DFT results

CrMnPt6 in P4/mmm by PBEsol+SOC -> net magnetization 0.84 μB/atom
ZrFe₄Al₈ in I4/mmm, at 5 GPa by r²SCAN -> V/N 13.6 Å³/atom
Fe2Mn3Pt in P-3m1, -3.6% biaxial strain in the (0001) plane by GGA-PBEsol -> lattice constant a 3.928 Å, unit-cell parameter c 5.182 Å, mass per unit volume 11.31 g cm⁻³, average nearest-neighbor distance 2.403 Å, shortest Pt–neighbor distance in the first coordination shell 2.485 Å, longest Pt–neighbour distance in the first coordination sphere 2.591 Å
Zr₄C₃O in R-3m by BEEF-vdW -> V/N 13.0 Å³/atom
VW8 in I4/mmm by GGA-PBEsol -> DOS near EF (about ±0.2 eV) 0.409 states/eV per atom
CdTlN₃O₆ in R3 by GGA-PBEsol -> V/N 13.9 Å³/atom; vs lab value: volume = 14.07 Å³/atom (diffraction)
C10H8Br2Cl2Sb2Pt in P-1 by HSE06+D3(BJ) -> formation energy from the elements 0.07 eV per atom
Sc₅GaN₆ in C2/m, +2% biaxial strain parallel to (001) by HSE -> longest Sc–neighbour distance in the first coordination sphere 2.280 Å, (001) out-of-plane strain -0.817 %
NiAs-type beryllium telluride in P6₃/mmc, at 10 GPa by HSE03 -> DOS near EF (about ±0.2 eV) 0.115 states/eV per atom
CsAuTe in Cmcm by N12 -> hole effective mass (harmonic mean over directions) 0.703 m_0
InSeI in P3m1 by rev-vdW-DF2 -> calculated lowest direct band-gap energy E_dir 1.285 eV
Co₂PtNi₈ in C2/m by optPBE-vdW (remark: doubtful: it includes the strain energy of another functional's geometry) -> formation energy from the elements -0.02 eV per atom